DFT results

We ran rSCAN on niobium monoarsenide (NbAs) [I4_1md, no. 109] and found that its volume per atom is 17.7 Å³ per atom. In the lab, it shows a volume of 17.39 Å³/atom (diffraction). When CuAl [R-3m, no. 166] is calculated with PBEsol, the volume per atom is 13.4 Å³ per atom. Experimentally, CuAl (C2/m) has a volume of 14.03 Å³/atom (diffraction).